DFT results

Within r2SCAN+D3(BJ), a 2D sheet of hexagonal ZrSe2 in P63mc (2 layers) (remark: doubtful) is found to have an EA of 5.20 eV. Experimentally, ZrSe2 (P-3m1) has an electron affinity of 5.02 eV ((001) face, photoemission threshold minus known band gap). Within DFT-HSE06, a (010)-oriented surface of orthorhombic SrN6 in Fddd (14.4 Å film) is found to have a computed min. direct gap of 4.887 eV. A neutral N vacancy (next to 3 Hf, 1 Sc and 2 Zr) in ScHf2ZrN4 in P2/m (32-atom cell) was studied in HSEsol, where its DOS within ~0.4 eV of EF equals 0.229 states/eV per atom. A (100)-oriented surface of orthorhombic ZrCoSi in Pnma (16.0 Å film) was studied in rev-vdW-DF2, where its work function Φ equals 4.89 eV.